DFT-r2SCAN gives the (10-10) facet of Ba₃Na₃AsSb₂ [P-62m, hexagonal] (slab thickness = 7.2 Å) a surface energy σ of 0.64 J m-2. HSE12s gives the (100) facet of Fe₄HfGe₂ [P4₂/mnm, tetragonal] (slab thickness = 6.9 Å) (remark: doubtful: the cells may be in different spin or electronic states, so their differences needn't come from the stated change) an electronic DOS in a window of about ±0.2 eV centered on the Fermi energy of 0.214 states/eV per atom, a spin polarisation in the vicinity of the Fermi level of 28.43 % and a maximum local spin moment of 3.343 μ_B. r2SCAN+rVV10 predicts that Nb incorporated on the Sn sublattice in Sn₂Ir [Fm-3m, cubic] (1 out of 16) has an electronic DOS in a window of about ±0.4 eV centered on the Fermi energy of 0.369 states/eV per atom. r2SCAN+rVV10 predicts that a 2D sheet of TaNaOCl₄ [C2/m, monoclinic] (thickness of 2 layers) (remark: doubtful: the cells may differ in a second way, such as a distortion that only some of them made, so their differences needn't come from the stated change) has a CBM depth below vacuum of 4.81 eV. DFT-PBEsol gives Ti3Au5 [P4/mmm] an electronic DOS in a window of about ±0.4 eV centered on the Fermi energy of 0.843 states/eV per atom, a spin polarisation in the vicinity of the Fermi level of 0.59 % and a maximum local spin moment of 0.323 μ_B. Experiment gives ZnAs2 (P21/c) a band gap of 1.05 eV (monoclinic, exciton optical spectroscopy). DFT-HSE06 gives ZnAs2 [P21/c] a calculated max. energy gap near E_F of 0.963 eV and a calculated gap between the highest occupied and lowest unoccupied levels of 0.963 eV. DFT-HSE06 predicts that Bi incorporated on the Pb sublattice (site 3 of 3) in Sn₂Pb₃S₄Se [C2, monoclinic] (1 out of 15) has a calculated gap between the highest occupied and lowest unoccupied levels of 0.000 eV. DFT (LDA) gives a sheet of Sn4TeS7 [P3m1] (1 layer) a calculated minimum direct band gap of 0.758 eV.